DFT results

ilmenite-type ZnTiO₃ (R-3) was studied in r²SCAN, where its atomic volume equals 10.3 A^3/atom. Within r²SCAN, orthorhombic YCo₃ (Cmcm) is found to have an atomic volume of 14.7 A^3/atom. In the lab, YCo3 (R-3m) shows a volume of 14.77 Å³/atom (diffraction). orthorhombic FeSiB (Cmcm) was studied in r²SCAN, where its atomic volume equals 10.0 A^3/atom. Within r²SCAN, tetragonal CdAs₂ (I4₁22) is found to have an atomic volume of 25.4 A^3/atom. Within r²SCAN, tetragonal CrAl₃ (I4/mmm) is found to have an atomic volume of 14.7 A^3/atom. tetragonal Pd₅TlAs (P4/mmm) was studied in r²SCAN, where its atomic volume equals 16.5 A^3/atom. orthorhombic Nb₅H₄ (Cccm) was studied in r²SCAN, where its atomic volume equals 11.2 A^3/atom. tetragonal Mn₃Co₄Si (I4/mmm) was studied in r²SCAN, where its atomic volume equals 11.2 A^3/atom.